DFT results

crystal & symmetry & system & theory & calculated band gap [eV] & measured \\
\hline
Mg3CdZn2O6 & P3m1 & - & PBEsol & 0.8 & - \\
monoclinic AgHgBiS$_{3}$ & Cc & - & PBEsol & 0.9 & - \\
Fe2Ni3Zn & P4/mmm & - & PBE & 0.0 & - \\
Na4AgCl5 & Immm & - & PBE & 2.7 & - \\
CdGeI4 & - & sheet & HSE06 & 2.8 & - \\
tetragonal CdSnO$_{2}$ & P4mm & at 1.5 GPa & TASK & 1.0 & - \\
rhombohedral LaAlO$_{3}$ & - & at 2 GPa & SCAN & 4.6 & LaAlO3 (R-3c) at ambient pressure: band gap = 5.6 eV (single crystal, optical measurement) \\
wurtzite ZnSe & P63mc & +0.5% uniaxial strain along [0001] & PBE & 1.2 & unstrained ZnSe (wurtzite, P63mc): band gap = 2.8 eV (300 K, direct) \\